First-principles data

* delta-Ni3Nb: r2SCAN+rVV10 lattice constant a 4.202 Å, lattice constant b 5.048 Å, lattice constant c 4.499 Å [measured: a = 4.26, b = 5.116, c = 4.565 Å (diffraction, on the paper's own axes)]
* SeCl4 (C2/c): vdW-DF3-opt2 lattice constant a 16.154 Å, lattice constant b 9.931 Å, lattice constant c 14.491 Å, cell angle β 116.74 degrees